First-principles data

With PBEsol, we obtain for SrCaPt3Zn (#160) (+1.5% uniaxial strain along [1-100]) a density of states within about 0.2 eV of the Fermi energy of 0.286 states/eV per atom, an energy relative to the unstrained structure of 2.181 meV per atom and a uniaxial stress σ (positive in tension) of 2.450 GPa.
With PBEsol, we obtain for CaLaZn (I4mm) a density of states within about 0.2 eV of the Fermi energy of 0.816 states/eV per atom, an average vF of 2.928 10⁵ m/s, a Voigt–Reuss–Hill shear modulus of 21.29 GPa, an E_Hill of 52.42 GPa, an elastic constant C11 of 57.87 GPa and an elastic constant C12 of 16.58 GPa.
Calculations on Rb2NaZnF6 (#225) (on the lattice of K2NaZnF6) with rMS-RPBEl (remark: doubtful: the average over energy may be far from the value at the Fermi level itself, and can even change the other way) yield a density of states within about 0.2 eV of the Fermi energy of 0.884 states/eV per atom.
With LDA, we obtain for Ga5N3P2 (#166) a density of states within about 0.2 eV of the Fermi energy of 0.228 states/eV per atom.
With TM, we obtain for Ti3ZrC2As2 (P3m1) (on the lattice of Ti3TaC2As2) a density of states within about 0.2 eV of the Fermi energy of 0.631 states/eV per atom.
Calculations on Ti2CuPdAl2 (#12) (on the lattice of Zr2CuPdAl2) with HISS yield a density of states within about 0.2 eV of the Fermi energy of 0.384 states/eV per atom, a DOS spin polarization near EF of 8.95 % and a largest single-site spin moment (m_max) of 1.575 Bohr magnetons.
With HSE06, we obtain for CaZnAl4 (F-43m) (on the lattice of CaMgAl4) a density of states within about 0.2 eV of the Fermi energy of 0.449 states/eV per atom.
Calculations on AlB2-type HfB2 (+2.25% biaxial strain in the (10-10) plane, other dimensions held) with PBEsol yield a density of states within about 0.2 eV of the Fermi energy of 0.097 states/eV per atom, an energy relative to the unstrained structure of 19.65 meV per atom and an average in-plane normal stress (+ tensile, − compressive) of 13.82 GPa.
With HISS, we obtain for Hf2Ge (I4/mcm) a density of states within about 0.2 eV of the Fermi energy of 0.318 states/eV per atom.
With WC, we obtain for Pt7Pd (#225) (remark: doubtful) a density of states within about 0.2 eV of the Fermi energy of 1.850 states/eV per atom.
With PBEsol+SOC, we obtain for Sr2MnO2Cl2 (#139) (+0.8% uniaxial strain along [001]) a density of states within about 0.2 eV of the Fermi energy of 0.303 states/eV per atom, a largest single-site spin moment (m_max) of 4.075 Bohr magnetons and a largest magnitude of the atomic orbital moment μL of 0.008 Bohr magnetons.
With PBEsol, we obtain for Cu2OSe (#122) a density of states within about 0.2 eV of the Fermi energy of 0.873 states/eV per atom.
Calculations on La2ZnSi (#38) with HSE06 yield a density of states within about 0.2 eV of the Fermi energy of 0.649 states/eV per atom and an average vF of 2.580 10⁵ m/s.
With PBEsol, we obtain for BaMgSb (#139) a density of states within about 0.2 eV of the Fermi energy of 0.219 states/eV per atom, a Voigt–Reuss–Hill shear modulus of 23.36 GPa, an E_Hill of 57.32 GPa, an elastic constant C11 of 65.41 GPa, an elastic constant C12 of 32.81 GPa and an elastic constant C13 of 12.45 GPa.
Calculations on Ti3TaN (#221) with HISS+SOC yield a density of states within about 0.2 eV of the Fermi energy of 0.346 states/eV per atom.
Calculations on CrB-type NbB with r2SCAN+SOC yield a density of states within about 0.2 eV of the Fermi energy of 0.234 states/eV per atom and an average vF of 5.820 10⁵ m/s.
With HSE06, we obtain for ZrTaN (P4/nmm) a density of states within about 0.2 eV of the Fermi energy of 0.329 states/eV per atom.
Calculations on V5Mo2 (#139) (at 5 GPa) with PBEsol yield a density of states within about 0.2 eV of the Fermi energy of 1.140 states/eV per atom.
With SOGGA11, we obtain for Sn2SiGe3 (Imm2) a density of states within about 0.2 eV of the Fermi energy of 0.131 states/eV per atom.
Calculations on W3Mn (#65) with PBEsol yield a density of states within about 0.2 eV of the Fermi energy of 0.661 states/eV per atom, an average vF of 4.766 10⁵ m/s, a DOS spin polarization near EF of 30.43 %, a Voigt–Reuss–Hill shear modulus of 131.6 GPa, an E_Hill of 343.6 GPa and a largest single-site spin moment (m_max) of 1.667 Bohr magnetons.
In the lab, Ti (P63/mmc) shows a plasma energy of 2.52 eV (Drude fit by eye to infrared optical constants). With PBEsol, we obtain for α-Ti a density of states within about 0.2 eV of the Fermi energy of 1.129 states/eV per atom, an average vF of 2.692 10⁵ m/s, an isotropically averaged Drude plasma energy of 3.944 eV, a free-carrier plasma energy in the ab plane of 3.903 eV, an ωp ∥ c of 4.024 eV and a direction-averaged ρλ of 11.35 10⁻¹⁶ Ω m².
Calculations on CaYIrRh3 (R3m) (+3.6% shear strain between [0001] and [1-100]) with vdW-DF-cx yield a density of states within about 0.2 eV of the Fermi energy of 0.828 states/eV per atom, an energy relative to the unstrained structure of 4.226 meV per atom and a tangential stress of 2.138 GPa.
With r2SCAN, we obtain for gamma-TiAl (P4/mmm) (-3% uniaxial strain along [001], other dimensions held) a density of states within about 0.2 eV of the Fermi energy of 0.796 states/eV per atom, an average vF of 4.091 10⁵ m/s, an energy relative to the unstrained structure of 8.376 meV per atom and a uniaxial stress σ (positive in tension) of -5.583 GPa.
With HSE06, we obtain for Ir4Ga3Si (#123) a density of states within about 0.2 eV of the Fermi energy of 0.219 states/eV per atom.